Calculated properties

With PET-OMat-S+D3(BJ) (machine-learned potential), we obtain for Bi₂SbTe₃ in P3̄m1, #164 (remark: without LO-TO splitting) a maximum zone-center phonon frequency (no LO-TO splitting) of 160 cm^-1.
Calculations on Pd₃CoGeSi₃ in Pm, #6 with PET-OMat-S (machine-learned potential) (remark: without LO-TO splitting) yield a maximum zone-center phonon frequency (no LO-TO splitting) of 387 cm^-1.
Calculations on GaAl₂Te₃ in C2/m, #12 with PET-OMAD-S+D3(BJ) (machine-learned potential) (remark: without LO-TO splitting) yield a maximum zone-center phonon frequency (no LO-TO splitting) of 414 cm^-1.
With PET-OMat-S (machine-learned potential), we obtain for RhCu₃Nb₄ in Pmmm, #47 (remark: without LO-TO splitting) a maximum zone-center phonon frequency (no LO-TO splitting) of 246 cm^-1.
With PET-OMat-S (machine-learned potential), we obtain for In₈CuBiNi₂ in P422, #89 (remark: without LO-TO splitting) a maximum zone-center phonon frequency (no LO-TO splitting) of 172 cm^-1.
With BEEF-vdW, we obtain for Sr₂AsBr in R3̄m, #166 (remark: without LO-TO splitting) a maximum zone-center phonon frequency (no LO-TO splitting) of 154 cm^-1.
With r2SCAN meta-GGA, we obtain for C₄H₇I₂NS₂ in Cc, #9 (remark: without LO-TO splitting) a maximum zone-center phonon frequency (no LO-TO splitting) of 3154 cm^-1.
Calculations on PbZnTe2 in R3m (-2% biaxial strain in the (0001) plane) with DFT-LDA (remark: without LO-TO splitting) yield a maximum zone-center phonon frequency (no LO-TO splitting) of 214 cm^-1.
Calculations on Pt5Mn in P4/mmm with GGA-PBEsol (remark: not the ground state; without LO-TO splitting) yield a maximum zone-center phonon frequency (no LO-TO splitting) of 257 cm^-1.
With GGA-PBEsol, we obtain for SnAuCo₂ in P4/mmm, #123 (+2% biaxial strain in the (100) plane, other dimensions held) (remark: without LO-TO splitting) a maximum zone-center phonon frequency (no LO-TO splitting) of 217 cm^-1.
With PET-OMat-S (machine-learned potential), we obtain for Zr15Ru in Pm-3m (remark: without LO-TO splitting) a maximum zone-center phonon frequency (no LO-TO splitting) of 182 cm^-1.
Calculations on ordered GaP₀.₂As₀.₄Sb₀.₄ in I4̄m2, #119 with GGA-PBEsol (remark: without LO-TO splitting) yield a maximum zone-center phonon frequency (no LO-TO splitting) of 328 cm^-1.
Calculations on AlSr₃ in P4/mmm, #123 with PET-OMat-S (machine-learned potential) (remark: without LO-TO splitting) yield a maximum zone-center phonon frequency (no LO-TO splitting) of 165 cm^-1.
With SevenNet-0 (machine-learned potential), we obtain for Ir₆VTi in P6̄m2, #187 (remark: without LO-TO splitting) a maximum zone-center phonon frequency (no LO-TO splitting) of 210 cm^-1.
Calculations on Al₄Ga₂InSc₃P₁₀ in C2, #5 with PET-MAD-S 1.6 (machine-learned potential) (remark: without LO-TO splitting) yield a maximum zone-center phonon frequency (no LO-TO splitting) of 465 cm^-1.
Calculations on Cu₃TaTi₂ in Cmmm, #65 with PET-MAD-S 1.6 (machine-learned potential) (remark: without LO-TO splitting) yield a maximum zone-center phonon frequency (no LO-TO splitting) of 237 cm^-1.
Calculations on ordered SrZnGe₀.₅Sn₀.₅ in P6̄m2, #187 with HSE06 hybrid DFT (remark: without LO-TO splitting) yield a maximum zone-center phonon frequency (no LO-TO splitting) of 214 cm^-1.
Calculations on RuAgCsCl₆ in P312, #149 with MACE-MPA-0 (machine-learned potential) (remark: without LO-TO splitting) yield a maximum zone-center phonon frequency (no LO-TO splitting) of 304 cm^-1.
With EAM (force field), we obtain for Al₆NiPtTi₄ in Imm2, #44 (remark: without LO-TO splitting) a maximum zone-center phonon frequency (no LO-TO splitting) of 305 cm^-1.
With MACE-MPA-0 (machine-learned potential), we obtain for CrSi₂ in P4/mmm, #123 (remark: not the ground state; without LO-TO splitting) a maximum zone-center phonon frequency (no LO-TO splitting) of 362 cm^-1. Experiment gives CrSi2 (P6222) a highest zone-centre phonon of 456 cm⁻¹ (the highest Raman-active mode, at 295 K, by Raman spectroscopy, on a single crystal).
Calculations on Fe₃Mn in P2/m, #10 with PET-OMat-S (machine-learned potential) (remark: without LO-TO splitting) yield a maximum zone-center phonon frequency (no LO-TO splitting) of 313 cm^-1.
With MACE-MPA-0 (machine-learned potential), we obtain for Cu₄Ni₃Ru in Cmm2, #35 (remark: without LO-TO splitting) a maximum zone-center phonon frequency (no LO-TO splitting) of 252 cm^-1.
Calculations on K₂SCl₄Br₂ in I4/mmm, #139 with PET-OMat-S (machine-learned potential) (remark: without LO-TO splitting) yield a maximum zone-center phonon frequency (no LO-TO splitting) of 326 cm^-1.
With SevenNet-l3i5 (machine-learned potential), we obtain for AlNaSiSe₄ in I4̄, #82 (remark: without LO-TO splitting) a maximum zone-center phonon frequency (no LO-TO splitting) of 404 cm^-1.
With rVV10, we obtain for MoWNbTe₆ in P3m1, #156 (remark: without LO-TO splitting) a maximum zone-center phonon frequency (no LO-TO splitting) of 260 cm^-1.
With MACE-MPA-0 (machine-learned potential), we obtain for WRuO₅ in C2/c, #15 (remark: without LO-TO splitting) a maximum zone-center phonon frequency (no LO-TO splitting) of 872 cm^-1.
With GGA-PBEsol, we obtain for AuInBa₆ in I4/mmm, #139 (remark: without LO-TO splitting) a maximum zone-center phonon frequency (no LO-TO splitting) of 109 cm^-1.
Calculations on SnSr₃S₄ in Pm3̄m, #221 with PET-MAD-S 1.6 (machine-learned potential) (remark: without LO-TO splitting) yield a maximum zone-center phonon frequency (no LO-TO splitting) of 220 cm^-1.
Calculations on C₁₀H₁₀Cl₄N₂Pt in C2/m, #12 (at 2 GPa) with MACE-MPA-0+D3(BJ) (machine-learned potential) (remark: without LO-TO splitting) yield a maximum zone-center phonon frequency (no LO-TO splitting) of 3203 cm^-1.
With DFT-LDA, we obtain for CO₂ in P4₂/mnm, #136 (remark: without LO-TO splitting) a maximum zone-center phonon frequency (no LO-TO splitting) of 2440 cm^-1. In experiments on CO2 (alpha-CO2 (cubic), Pa-3), the highest zone-centre phonon is 2344 cm⁻¹ (film, 65 K, infrared transmission spectroscopy).
With PET-OMat-S (machine-learned potential), we obtain for Mo₃Ru₇ in P6̄m2, #187 (remark: without LO-TO splitting) a maximum zone-center phonon frequency (no LO-TO splitting) of 222 cm^-1.
Calculations on GaV₃ in P6₃/mmc, #194 with DFT-LDA (remark: without LO-TO splitting) yield a maximum zone-center phonon frequency (no LO-TO splitting) of 308 cm^-1.